{"compound": "MgCd₃Se₄", "space_group": "P-4m2, no. 115", "method": "MACE-MPA-0 (machine-learned potential)", "mean atomic volume [Å³ per atom]": 29}
{"compound": "Sr₃Bi₂O₄Te₂", "space_group": "R-3m, no. 166", "method": "HSE06+D3(BJ)", "mean atomic volume [Å³ per atom]": 21}
{"compound": "Bi₂Ir₂O₇ pyrochlore", "system": "+0.75% biaxial strain parallel to (111)", "method": "r²SCAN-L", "mean atomic volume [Å³ per atom]": 13}
{"compound": "Ti₃Fe₂Pt", "space_group": "P4/mmm, no. 123", "method": "EAM (force field)", "remark": "doubtful: it relaxed to a cell whose proportions differ from the given one's by over 8%", "mean atomic volume [Å³ per atom]": 15}
{"compound": "WAs", "space_group": "Cmcm, no. 63", "method": "r²SCAN+SOC", "mean atomic volume [Å³ per atom]": 16}
{"compound": "beta-Mg₂V₂O₇", "system": "+3% biaxial strain parallel to (001)", "method": "r2SCAN", "mean atomic volume [Å³ per atom]": 13, "expt.": "unstrained Mg2V2O7 (P-1): volume 12.13 Å³/atom (diffraction)"}
{"compound": "TaFeNi2", "space_group": "P4/mmm", "method": "r2SCAN", "mean atomic volume [Å³ per atom]": 12}
{"compound": "Hg2RhAl3", "space_group": "R-3m", "system": "at 10 GPa", "method": "HSE06", "mean atomic volume [Å³ per atom]": 16}
{"compound": "ScAuIn", "space_group": "P-62m, no. 189", "method": "SevenNet-0 (machine-learned potential)", "mean atomic volume [Å³ per atom]": 21}
{"compound": "HgWO₄", "space_group": "I4₁/a, no. 88", "method": "HSE06", "mean atomic volume [Å³ per atom]": 13, "expt.": "HgWO4 (C2/c): volume 13.47 Å³/atom (295 K, diffraction)"}
{"compound": "Lu2NBi", "space_group": "P4/nmm", "system": "at 8 GPa", "method": "PET-OMat-S (machine-learned potential)", "mean atomic volume [Å³ per atom]": 20}
{"compound": "Fe₃Pt₂Pd", "space_group": "Imma, no. 74", "system": "ferromagnetic", "method": "r2SCAN", "mean atomic volume [Å³ per atom]": 14}
{"compound": "CsBr₃", "space_group": "R-3m, no. 166", "method": "LDA", "mean atomic volume [Å³ per atom]": 52}
{"compound": "Nb₃MoCo₃Al", "space_group": "P-6m2, no. 187", "method": "PET-OMat-S (machine-learned potential)", "mean atomic volume [Å³ per atom]": 15}
{"compound": "Cs₂NaNF₆", "space_group": "Fm-3m, no. 225", "method": "r2SCAN", "mean atomic volume [Å³ per atom]": 16}
{"compound": "UCuGe", "space_group": "P-6m2, no. 187", "method": "CHGNet 0.3.0 (machine-learned potential)", "remark": "doubtful: it relaxed to a cell whose proportions differ from the given one's by over 8%", "mean atomic volume [Å³ per atom]": 19}